Calculated properties

WC predicts that PbHfO3 (Pnma) has a calculated minimum direct energy gap of 2.637 eV. Experiment gives PbHfO3 (perovskite, Pbam) a band gap of 3.4 eV (optical measurement).